Calculated properties

Q: What does DFT-LDA give for AsBaBrSr in R3m, #160?
A: The cell volume per atom is 33 Å³ per atom.

Q: What does r2SCAN meta-GGA give for ordered Ga0.6Al0.4As in Imm2, #44?
A: The cell volume per atom is 23 Å³ per atom.

Task: estimate the GGA-PBEsol result for C2NbTi in Pmm2, #25.
Answer: cell volume per atom 11 Å³ per atom

Q: What does PET-MAD-S 1.6 (machine-learned potential) give for ordered Ba0.25Sr0.75O in Pm-3m, #221 (P = 8 GPa)?
A: The cell volume per atom is 17 Å³ per atom.

Q: What does GGA-PBEsol give for AgOP2Y2 in C2/m, #12?
A: The cell volume per atom is 18 Å³ per atom.

Q: What does MACE-MPA-0 (machine-learned potential) give for GaO4Sb in P21/c, #14?
A: The cell volume per atom is 11 Å³ per atom.

Q: What does HISS give for BaBi2Mn2 in I4/mmm, #139 (P = 2 GPa)?
A: The cell volume per atom is 30 Å³ per atom.

Q: What does HSE06 hybrid DFT give for Ba2IrZnO6 in Fm-3m (at 12 GPa) (remark: not the ground state)?
A: The cell volume per atom is 12 Å³ per atom.

Task: estimate the r2SCAN meta-GGA result for AlNbRh2 in P4/mmm, #123.
Answer: cell volume per atom 14 Å³ per atom

Task: estimate the r2SCAN meta-GGA result for Fr2H6Pd in Fm-3m, #225.
Answer: cell volume per atom 21 Å³ per atom

Task: estimate the PET-OMAD-S (machine-learned potential) result for Sc2InAl3N6 in P-3m1.
Answer: cell volume per atom 10 Å³ per atom

Task: estimate the WC result for Mg2O8P2Sr in P-3, #147.
Answer: cell volume per atom 14 Å³ per atom

Q: What does DFT-LDA give for InHCl in I4/mmm (at 6 GPa)?
A: The cell volume per atom is 17 Å³ per atom.

Task: estimate the DFT-LDA result for S3Se3SiSn2 in P3m1, #156.
Answer: cell volume per atom 22 Å³ per atom

Q: What does CAM-B3LYP give for Al2As6BGa3 in P3m1, #156 (+0.8% biaxial strain parallel to (0001))?
A: The cell volume per atom is 22 Å³ per atom.

Task: estimate the r2SCAN meta-GGA result for In2MoO8Sb in Cmmm, #65 (remark: not the ground state).
Answer: cell volume per atom 12 Å³ per atom

Task: estimate the HISS result for Au3BiS4 in I-42m, #121.
Answer: cell volume per atom 24 Å³ per atom

Q: What does r2SCAN meta-GGA give for HgK2Te2 in I4/mmm, #139?
A: The cell volume per atom is 46 Å³ per atom.

Task: estimate the PET-OMAD-S (machine-learned potential) result for AsCu3S4 in P-43m, #215.
Answer: cell volume per atom 18 Å³ per atom
In experiments on AsCu3S4 (Pmn21), the volume is 18.46 Å³/atom (diffraction).

Q: What does DFT-LDA give for InLiPtTi in F-43m, #216?
A: The cell volume per atom is 15 Å³ per atom.

Task: estimate the r2SCAN meta-GGA result for Al3As2Sb in I-4m2, #119 (+2.25% biaxial strain parallel to (110)).
Answer: cell volume per atom 26 Å³ per atom

Q: What does HSE06 hybrid DFT give for Cd2O8Zr3 in C2/m, #12?
A: The cell volume per atom is 14 Å³ per atom.

Q: What does rVV10 give for ordered InSe0.75S0.25 in Pm, #6?
A: The cell volume per atom is 30 Å³ per atom.

Task: estimate the GGA-PBEsol result for CuIn2LiSeTe3 in Cm, #8.
Answer: cell volume per atom 29 Å³ per atom